Simulation summary

We ran r2SCAN+rVV10 on Co3Pd2Fe3 (space group P3m1) and found that its magnetization M is 1.86 Bohr magnetons per atom. We ran DFT-r2SCAN on Mn2In3 (space group P4/m) (remark: not the ground state) and found that its magnetization M is 1.62 Bohr magnetons per atom. When TiIn2AlO6 (space group R3) (-2% biaxial strain in the (0001) plane) is calculated with DFT-r2SCAN, the magnetization M is 0.09 Bohr magnetons per atom. We ran r2SCAN-L on MnCo3 (space group P6_3/mmc) (biaxially strained by +1% in the (0001) plane) and found that its magnetization M is 0.71 Bohr magnetons per atom. As measured, unstrained Co0.75Mn0.25 (alloy, Fm-3m) has a saturation moment per atom of 0.5 μB (magnetisation). We ran optB86b-vdW+SOC on HfTiFe4 (space group P-3m1) (remark: doubtful) and found that its magnetization M is 0.97 Bohr magnetons per atom. We ran vdW-DF-cx on FeIr2Rh (space group I-4m2) and found that its magnetization M is 0.69 Bohr magnetons per atom. When γ′-Ni3Al (space group Pm-3m) is calculated with rMS-RPBEl, the magnetization M is 0.22 Bohr magnetons per atom. Experimentally, Ni3Al (Pm-3m) has a saturation moment per atom of 0.0563 μB (magnetization measurement). When Fe2Co7Pt3 (space group Cm) (-1% biaxial strain in the (001) plane) is calculated with DFT-HSE06, the magnetization M is 1.76 Bohr magnetons per atom. We ran MS-B86bl on MnCo2Al3 (space group P4/mmm) and found that its magnetization M is 0.27 Bohr magnetons per atom. When VSnPtSe6 (space group Cm) (spins ferromagnetic) is calculated with r2SCAN+D3(BJ), the magnetization M is 0.15 Bohr magnetons per atom. We ran DFT-r2SCAN on Fe5Sn (space group P4/mmm) and found that its magnetization M is 2.22 Bohr magnetons per atom. When ZrNbCrC (space group P-6m2) is calculated with DFT-PBEsol, the magnetization M is 0.14 Bohr magnetons per atom. We ran DFT-PBEsol on TiV3Mo8 (space group P-4m2) and found that its magnetization M is 0.09 Bohr magnetons per atom. We ran r2SCAN+rVV10 on MnCo2Al (space group Fm-3m) and found that its magnetization M is 1.04 Bohr magnetons per atom. In experiments on it, the saturation moment per atom is 1.01 μB (L2_1 Heusler). We ran DFT-HSE06 on Fe2Pt5Zn (space group I4/mmm) (spins alternating (100) planes) and found that its magnetization M is 0.00 Bohr magnetons per atom. We ran DFT-HSE06 on Ba3SrRh2O9 (space group P-3m1) (at 3 GPa) and found that its magnetization M is 0.27 Bohr magnetons per atom.